cubic perovskite lead titanate by MACE-MPA-0 (machine-learned potential) => Voigt–Reuss–Hill shear modulus 89.13 GPa, VRH Young's modulus 228.8 GPa, stiffness matrix element C11 285.6 GPa, stiffness matrix element C12 121.3 GPa, stiffness matrix element C44 94.11 GPa, Hill-averaged Poisson ratio 0.283; vs experiment: C11 = 234 GPa (cubic paraelectric, 783 K), C44 = 62 GPa (cubic paraelectric, 783 K); PbTiO3 (P4mm): Young's modulus = 81 GPa (298 K); PbTiO3 (phase not stated): Poisson's ratio = 0.2 (approximate, ceramic with PbTiO3 main phase)
ordered Sn$_{0.1}$Ge$_{0.9}$ [Imm2] by PBE+D3 => Voigt–Reuss–Hill shear modulus 40.17 GPa, VRH Young's modulus 96.54 GPa
BiCd$_3$As [Cmme] by PET-MAD-S 1.6 (machine-learned potential) (remark: doubtful: it relaxed to a cell whose proportions differ from the given one's by over 8%) => Voigt–Reuss–Hill shear modulus 10.03 GPa, VRH Young's modulus 27.67 GPa
NbVK$_2$O$_6$ [Fm$\bar{3}$m] by MACE-MPA-0 (machine-learned potential) => Voigt–Reuss–Hill shear modulus 105.4 GPa, VRH Young's modulus 261.6 GPa, stiffness matrix element C11 337.1 GPa, stiffness matrix element C12 84.03 GPa, stiffness matrix element C44 93.21 GPa, Hill-averaged Poisson ratio 0.241
Au$_3$CsSe$_2$ [P$\bar{3}$m1], using the RbAu$_3$Se$_2$ cell parameters by PBE => Voigt–Reuss–Hill shear modulus 4.74 GPa, VRH Young's modulus 12.52 GPa, stiffness matrix element C11 22.08 GPa, stiffness matrix element C12 9.77 GPa, stiffness matrix element C13 9.73 GPa
Sc3LaO6 [R3] by MACE-MPA-0 (machine-learned potential) => Voigt–Reuss–Hill shear modulus 65.40 GPa, VRH Young's modulus 169.1 GPa, stiffness matrix element C11 266.7 GPa, stiffness matrix element C12 125.0 GPa, stiffness matrix element C13 80.98 GPa, stiffness matrix element C33 167.5 GPa
SnZn$_2$GeO$_6$ [R3] by SevenNet-0 (machine-learned potential) => Voigt–Reuss–Hill shear modulus 74.88 GPa, VRH Young's modulus 197.7 GPa, stiffness matrix element C11 312.9 GPa, stiffness matrix element C12 153.6 GPa, stiffness matrix element C13 118.6 GPa, stiffness matrix element C33 257.5 GPa
HfZrGe2O8 [I-4] by SevenNet-0+D3(BJ) (machine-learned potential) => Voigt–Reuss–Hill shear modulus 83.04 GPa, VRH Young's modulus 221.4 GPa, stiffness matrix element C11 378.7 GPa, stiffness matrix element C12 171.5 GPa, stiffness matrix element C13 143.3 GPa, stiffness matrix element C33 324.0 GPa
Ir₂PdNiSi₄ [Pm] by MACE-MPA-0 (machine-learned potential) => Voigt–Reuss–Hill shear modulus 75.73 GPa, VRH Young's modulus 198.3 GPa, Hill-averaged Poisson ratio 0.309, longitudinal wave velocity of the polycrystalline aggregate 5.295 km/s, S-wave velocity of the polycrystalline material 2.781 km/s, Θ$_D$ (elastic) 383.9 K
Ge6SSe3Te2 [Cm] by PBEsol => Voigt–Reuss–Hill shear modulus 31.70 GPa, VRH Young's modulus 77.47 GPa, Hill-averaged Poisson ratio 0.222, longitudinal wave velocity of the polycrystalline aggregate 3.919 km/s, S-wave velocity of the polycrystalline material 2.343 km/s
Ba3Sn2O7 [I4/mmm] by r2SCAN => Voigt–Reuss–Hill shear modulus 68.48 GPa, VRH Young's modulus 173.8 GPa, stiffness matrix element C11 230.8 GPa, stiffness matrix element C12 68.79 GPa, stiffness matrix element C13 76.62 GPa
FeAgGa2 [Amm2] by MACE-MPA-0 (machine-learned potential) => Voigt–Reuss–Hill shear modulus 23.77 GPa, VRH Young's modulus 65.36 GPa, Hill-averaged Poisson ratio 0.375, longitudinal wave velocity of the polycrystalline aggregate 3.812 km/s, S-wave velocity of the polycrystalline material 1.707 km/s, Θ$_D$ (elastic) 230.3 K
RuPtNi2Ge4 [Pm] by PET-OMat-S (machine-learned potential) => Voigt–Reuss–Hill shear modulus 60.42 GPa, VRH Young's modulus 159.7 GPa, Hill-averaged Poisson ratio 0.321, longitudinal wave velocity of the polycrystalline aggregate 4.817 km/s, S-wave velocity of the polycrystalline material 2.471 km/s, Θ$_D$ (elastic) 335.9 K
TiHfN [Pm] by PET-OMat-S (machine-learned potential) => Voigt–Reuss–Hill shear modulus 117.5 GPa, VRH Young's modulus 292.7 GPa, Hill-averaged Poisson ratio 0.246, longitudinal wave velocity of the polycrystalline aggregate 6.053 km/s, S-wave velocity of the polycrystalline material 3.514 km/s, Θ$_D$ (elastic) 481.8 K
Pb$_3$Ca [Pm$\bar{3}$m] by MACE-MPA-0 (machine-learned potential) => Voigt–Reuss–Hill shear modulus 14.91 GPa, VRH Young's modulus 39.25 GPa, stiffness matrix element C11 50.20 GPa, stiffness matrix element C12 28.33 GPa, stiffness matrix element C44 18.34 GPa, Hill-averaged Poisson ratio 0.316
Ag$_2$NaSbS$_4$ [I$\bar{4}$2m] by PET-OMAD-S (machine-learned potential) => Voigt–Reuss–Hill shear modulus 8.13 GPa, VRH Young's modulus 22.81 GPa, stiffness matrix element C11 55.65 GPa, stiffness matrix element C12 40.90 GPa, stiffness matrix element C13 37.78 GPa, stiffness matrix element C33 36.73 GPa
Ce2TiO6 [P-3m1] by MACE-MPA-0+D3(BJ) (machine-learned potential) => Voigt–Reuss–Hill shear modulus 68.96 GPa, VRH Young's modulus 185.4 GPa, stiffness matrix element C11 282.1 GPa, stiffness matrix element C12 149.5 GPa, stiffness matrix element C13 168.7 GPa, stiffness matrix element C33 251.8 GPa
Al$_2$NP [Pmc2$_1$] by PET-MAD-S 1.6 (machine-learned potential) => Voigt–Reuss–Hill shear modulus 73.49 GPa, VRH Young's modulus 186.1 GPa, Hill-averaged Poisson ratio 0.266, estimated Vickers hardness (empirical correlation) 11.10 GPa, longitudinal wave velocity of the polycrystalline aggregate 9.114 km/s, S-wave velocity of the polycrystalline material 5.146 km/s
CuPt-ordered InP$_{0.5}$As$_{0.5}$ by PET-OMat-S+D3(BJ) (machine-learned potential) => Voigt–Reuss–Hill shear modulus 27.89 GPa, VRH Young's modulus 72.21 GPa, stiffness matrix element C11 101.8 GPa, stiffness matrix element C12 40.30 GPa, stiffness matrix element C13 33.14 GPa, stiffness matrix element C33 110.0 GPa
Ti$_4$GaC$_2$Bi [P$\bar{6}$m2] by PET-OMat-S (machine-learned potential) => Voigt–Reuss–Hill shear modulus 72.69 GPa, VRH Young's modulus 180.6 GPa, stiffness matrix element C11 240.3 GPa, stiffness matrix element C12 79.68 GPa, stiffness matrix element C13 60.28 GPa, stiffness matrix element C33 183.2 GPa
AlCuMo$_3$Nb$_3$ [Pmm2] by PET-OMat-S (machine-learned potential) => Voigt–Reuss–Hill shear modulus 57.99 GPa, VRH Young's modulus 156.6 GPa, Hill-averaged Poisson ratio 0.351, longitudinal wave velocity of the polycrystalline aggregate 5.473 km/s, S-wave velocity of the polycrystalline material 2.625 km/s, Θ$_D$ (elastic) 347.2 K
ZrSSe [P3m1] by PBE+D3(BJ) => Voigt–Reuss–Hill shear modulus 26.83 GPa, VRH Young's modulus 65.14 GPa, stiffness matrix element C11 123.4 GPa, stiffness matrix element C12 25.27 GPa, stiffness matrix element C13 9.50 GPa
CsI (cesium iodide) [Pm$\bar{3}$m], using the TlI cell parameters by PET-MAD-S 1.6 (machine-learned potential) => Voigt–Reuss–Hill shear modulus 16.90 GPa, VRH Young's modulus 43.50 GPa, stiffness matrix element C11 48.01 GPa, stiffness matrix element C12 27.04 GPa, stiffness matrix element C44 23.27 GPa, Hill-averaged Poisson ratio 0.287; vs experiment: unstrained CsI (CsCl type, Pm-3m): Poisson's ratio = 0.255 (286 K, Hill average of single-crystal elastic constants, ultrasonic pulse); unstrained CsI (cubic, Pm-3m): shear modulus = 7.1 GPa (293 K, polycrystalline average calculated from single-crystal elastic data), Young's modulus = 18 GPa (293 K, polycrystal average from single-crystal data)
PbZnCu$_2$S$_4$ [I$\bar{4}$2m] by PET-OMAD-S (machine-learned potential) => Voigt–Reuss–Hill shear modulus 24.43 GPa, VRH Young's modulus 65.60 GPa, relative total energy (I$\bar{4}$ phase taken as zero) 4.06 meV per atom, Hill-averaged Poisson ratio 0.343, longitudinal wave velocity of the polycrystalline aggregate 4.329 km/s, S-wave velocity of the polycrystalline material 2.118 km/s
rock-salt ScN [Fm-3m] by r2SCAN+rVV10 => Voigt–Reuss–Hill shear modulus 172.7 GPa, VRH Young's modulus 409.6 GPa, stiffness matrix element C11 432.2 GPa, stiffness matrix element C12 110.3 GPa, stiffness matrix element C44 180.9 GPa
TaTiSi$_2$ [Pmm2] by PET-OMat-S (machine-learned potential) => Voigt–Reuss–Hill shear modulus 47.56 GPa, VRH Young's modulus 126.4 GPa, Hill-averaged Poisson ratio 0.329, longitudinal wave velocity of the polycrystalline aggregate 4.934 km/s, S-wave velocity of the polycrystalline material 2.490 km/s, Θ$_D$ (elastic) 333.9 K
alpha-tin [Fd$\bar{3}$m] by GFN1-xTB (tight binding) => Voigt–Reuss–Hill shear modulus 17.91 GPa, VRH Young's modulus 48.77 GPa, stiffness matrix element C11 74.49 GPa, stiffness matrix element C12 50.97 GPa, stiffness matrix element C44 23.74 GPa, Hill-averaged Poisson ratio 0.362; vs experiment: C11 = 69 GPa (semiconducting form), C12 = 29.3 GPa (inelastic neutron scattering), C44 = 36.2 GPa (semiconducting form); Sn (I41/amd): Young's modulus = 45 GPa (approximate), Poisson's ratio = 0.33 (293 K, annealed); Sn (body-centred tetragonal, I41/amd): shear modulus = 19 GPa
In$_4$As$_3$N [P$\bar{4}$3m] by PBEsol (remark: doubtful: differences from other cells or methods may come from unequal k-meshes, smearings or other settings) => Voigt–Reuss–Hill shear modulus 25.30 GPa, VRH Young's modulus 67.46 GPa, stiffness matrix element C11 91.63 GPa, stiffness matrix element C12 55.32 GPa, stiffness matrix element C44 31.60 GPa, Hill-averaged Poisson ratio 0.333
Au$_3$NaS$_2$ [Fd$\bar{3}$m] by MACE-MPA-0 (machine-learned potential) (remark: doubtful: the cell is unstable against strain in DFT) => Voigt–Reuss–Hill shear modulus 0.98 GPa, VRH Young's modulus 2.92 GPa, stiffness matrix element C11 31.04 GPa, stiffness matrix element C12 29.49 GPa, stiffness matrix element C44 1.15 GPa, Hill-averaged Poisson ratio 0.484
ordered GaAs$_{0.75}$Sb$_{0.25}$ [Pmm2] by r2SCAN => Voigt–Reuss–Hill shear modulus 43.87 GPa, VRH Young's modulus 108.2 GPa, Hill-averaged Poisson ratio 0.233, estimated Vickers hardness (empirical correlation) 6.625 GPa, longitudinal wave velocity of the polycrystalline aggregate 4.844 km/s
Sn$_2$Au$_3$Ag$_3$ [Pm] by SevenNet-0 (machine-learned potential) => Voigt–Reuss–Hill shear modulus 6.10 GPa, VRH Young's modulus 17.80 GPa, Hill-averaged Poisson ratio 0.459, longitudinal wave velocity of the polycrystalline aggregate 2.570 km/s, S-wave velocity of the polycrystalline material 0.710 km/s, Θ$_D$ (elastic) 89.19 K
SnSi$_3$C$_2$Ge$_2$ [P3m1] by PET-OMat-S (machine-learned potential) => Voigt–Reuss–Hill shear modulus 57.92 GPa, VRH Young's modulus 144.3 GPa, stiffness matrix element C11 159.8 GPa, stiffness matrix element C12 54.90 GPa, stiffness matrix element C13 49.25 GPa, stiffness matrix element C33 233.4 GPa